1. LiMgCd₃P₃ [Cm]: DFT-r2SCAN atomic volume 21.4 Å3/atom
2. SnBr2Cl4 [P1], no spin: r2SCAN+rVV10 atomic volume 32.1 Å3/atom
3. KAuCd₄As₂ [R-3m]: DFT-r2SCAN atomic volume 26.2 Å3/atom
4. CaSn(BO3)2 [R-3]: r2SCAN+rVV10 atomic volume 10.9 Å3/atom; vs experimental value: volume 10.96 Å³/atom (diffraction)
5. Ba3ReN3 [P63/m]: r2SCAN+rVV10 atomic volume 23.4 Å3/atom
6. AgScO [P4/nmm]: DFT-r2SCAN atomic volume 15.7 Å3/atom
7. chalcopyrite AgInSe₂: HSE06+D3 atomic volume 26.9 Å3/atom; vs experimental value: volume 27.00 Å³/atom (diffraction)
8. Cs₃PO₂S₂ [Pnma]: r2SCAN+rVV10 atomic volume 27.9 Å3/atom